Computed values

Crystal; Space group; Method; Result; observed
tausonite (SrTiO3); -; DFT (PBE); "G_VRH 108.7 GPa; E_Hill 268.5 GPa; C11 312.5 GPa; C12 97.51 GPa; C44 109.5 GPa"; shear modulus = 115 GPa, Young's modulus = 285 GPa, C11 = 318.1 GPa (cubic, single crystal), C12 = 102.7 GPa (cubic, single crystal, 298 K), C44 = 127 GPa (cubic)
Hg4SSe3; Cm; MACE-MPA-0 (machine-learned potential); "G_VRH 12.39 GPa; E_Hill 33.79 GPa"; -
Pb2HfTiO6; P4mm; SevenNet-l3i5 (machine-learned potential); "G_VRH 40.90 GPa; E_Hill 107.9 GPa; relative energy E_rel (reference: P4/mmm structure) -36.10 meV/atom"; -
HfSiC2; P63mc; PET-OMat-S+D3(BJ) (machine-learned potential); "G_VRH 45.59 GPa; E_Hill 125.1 GPa; C11 264.3 GPa; C12 93.23 GPa; C13 126.1 GPa; C33 252.8 GPa"; -
In4BP4As; Imm2; MACE-MPA-0 (machine-learned potential); "G_VRH 23.07 GPa; E_Hill 62.61 GPa; polycrystalline Poisson's ratio ν (Hill average) 0.357; Vickers hardness (empirical model) 3.484 GPa; longitudinal wave velocity of the polycrystalline aggregate 4.711 km/s; shear sound speed (polycrystalline) 2.224 km/s"; -
PbGe7; P3m1; PET-OMAD-S (machine-learned potential); "G_VRH 28.49 GPa; E_Hill 72.80 GPa; C11 93.31 GPa; C12 37.96 GPa; C13 28.77 GPa; C33 114.2 GPa"; -
InAlSe3; P63/mmc; PBE+D3(BJ); "G_VRH 21.65 GPa; E_Hill 58.41 GPa; C11 86.95 GPa; C12 67.45 GPa; C13 35.19 GPa; C33 130.4 GPa"; -
PbMgSSe; Pmm2; PET-OMat-S (machine-learned potential); "G_VRH 17.95 GPa; E_Hill 45.76 GPa"; -